DFT results

MoNb$_2$Si$_2$ [P4/mbm, tetragonal] was studied in PBEsol, where its volume equals 15.1 Å³/atom.

Within r2SCAN+D3(BJ), Hf$_2$PdSi$_2$ [Immm, orthorhombic] (at 3 GPa) is found to have a volume of 16.0 Å³/atom.

ScPdAg [P6$_3$/mmc, hexagonal] was studied in SevenNet-0 (machine-learned potential) (remark: without LO-TO splitting), where its highest zone-center phonon equals 171 cm-1.

Within PBEsol, Hf3TaN3 [R3m] is found to have a formation energy of -1.40 eV/atom.

Ca$_2$PdSn [P4/mmm, tetragonal] was studied in PET-OMAD-S (machine-learned potential), where its volume equals 23.7 Å³/atom.

Within PBEsol, wurtzite cadmium(II) sulfide (+0.5% uniaxial strain along [1-100]) is found to have an energy relative to the unstrained cell of 0.091 meV/atom and a uniaxial stress, positive in tension of 0.246 GPa.

Co$_3$NiTe$_4$O$_4$ [I4mm, tetragonal] was studied in HSE12s (remark: doubtful: the cell isn't fully relaxed), where its magnetic moment equals 0.91 μB/atom.

Ta$_3$Nb$_3$Cd$_3$Ag [Amm2, orthorhombic] was studied in r2SCAN+SOC, where its density of states within about 0.4 eV of the Fermi level equals 0.585 states/eV per atom.

ordered SnSi$_{1.5}$Ge$_{0.5}$C$_2$ [R3m, rhombohedral] (at 3 GPa) was studied in PBEsol, where its lowest optical phonon at the zone centre (negative if imaginary) equals 62.99 cm⁻¹.

Ba2BN2Cl [R-3m] was studied in r2SCAN, where its lowest optical phonon at the zone centre (negative if imaginary) equals 40.23 cm⁻¹, its mean lattice thermal conductivity at 300 K equals 3.148 W/(m K), its lattice thermal conductivity across the c axis at 300 K equals 3.873 W/(m K), its lattice thermal conductivity along the c axis at 300 K equals 1.697 W/(m K) and its mean lattice thermal conductivity at 300 K with a single isotope of each element equals 3.171 W/(m K).

Mo$_3$Ag [Immm, orthorhombic] was studied in LDA, where its volume equals 15.4 Å³/atom.

H$_2$Pb$_2$SOI$_2$ [Cm, monoclinic] was studied in vdW-DF2 (remark: without LO-TO splitting), where its highest zone-center phonon equals 3434 cm-1.

Within rVV10, InBiCl6 [P312] is found to have an electron effective mass of 0.73 m_e.

Within r2SCAN, Hg2Zn2Se3Te [Cm] is found to have a lowest optical phonon at the zone centre (negative if imaginary) of 20.15 cm⁻¹.

Within HSE06, Ti2PtNiGe2 [R3m] is found to have a volume of 16.1 Å³/atom.

Within LDA, In4GaP4As [Imm2] (remark: doubtful: it includes the strain energy of another functional's geometry) is found to have a formation energy of -0.23 eV/atom.

BaCuInSi$_2$ [I-4m2, tetragonal] (on the lattice of BaCuAlSi2) was studied in r2SCAN, where its density of states within about 0.2 eV of the Fermi level equals 0.182 states/eV per atom.

Experimentally, C (diamond, Fd-3m) has a refractive index of 2.38 (average index). hexagonal diamond (carbon) was studied in HSE06+BSE, where its refractive index at 589 nm with excitons equals 2.369.

germanium carbide [R3m, rhombohedral] was studied in PBE0, where its calculated smallest direct gap equals 4.989 eV.

HfZrSnS6 [Cm] (+2% biaxial strain in the (001) plane, other dimensions held) was studied in GLLB-SC, where its calculated band gap equals 1.59 eV.

HfTi$_2$N$_2$ [Immm, orthorhombic] (at 5 GPa) was studied in vdW-DF3-opt2, where its volume equals 11.9 Å³/atom.

ordered Hg$_{0.4}$Cd$_{0.6}$S$_{0.8}$Se$_{0.2}$ [R3m, rhombohedral] was studied in HSE06 (remark: doubtful: it includes the strain energy of another functional's geometry), where its formation energy equals -0.54 eV/atom.

ScAuTe2 [R-3m] was studied in SevenNet-0 (machine-learned potential), where its formation energy equals -0.77 eV/atom.

Measurements on Rb2TaCl6 (phase not stated) find a formation enthalpy of -1669 kJ/mol (single crystal, 298 K). Rb$_2$TaCl$_6$ [Fm-3m, cubic] was studied in PBEsol, where its formation energy equals -1.69 eV/atom.

Experiment gives unstrained TiCo3 (Pm-3m) a volume of 11.80 Å³/atom (diffraction). L12 TiCo$_3$ [Pm-3m, cubic] (-2.4% biaxial strain in the (110) plane) was studied in MS-B86bl (remark: doubtful), where its volume equals 11.2 Å³/atom.

Within HSE06, TaNbWMo3 [Pm] (on the lattice of TaNbWRu3) is found to have a calculated band gap of 0.00 eV.

VNiGa [I4mm] was studied in PBEsol, where its volume equals 12.3 Å³/atom.

Ta$_3$Cr [P4/mmm, tetragonal] (-1% biaxial strain in the (100) plane) was studied in HSE06, where its density of states within about 0.2 eV of the Fermi level equals 0.863 states/eV per atom, its mean Fermi velocity equals 5.118 10⁵ m/s, its energy relative to the unstrained cell equals 2.880 meV/atom and its mean in-plane stress, positive in tension equals -2.944 GPa.

SrGaSb [P3m1] was studied in PET-OMat-S+D3(BJ) (machine-learned potential), where its lowest optical phonon at the zone centre (negative if imaginary) equals 117.5 cm⁻¹.

Within HSE06, ZrTa$_2$C [Cmmm, orthorhombic] (+2% biaxial strain in the (001) plane, other dimensions held) is found to have a calculated band gap of 0.00 eV.

Within r2SCAN+SOC, SrBa2Zn2Ga2 [R-3m] is found to have a calculated band gap of 0.00 eV.

Bi$_2$OS$_2$ [P4/nmm, tetragonal] (+2% biaxial strain in the (001) plane) was studied in HSE06+D3, where its volume equals 22.1 Å³/atom.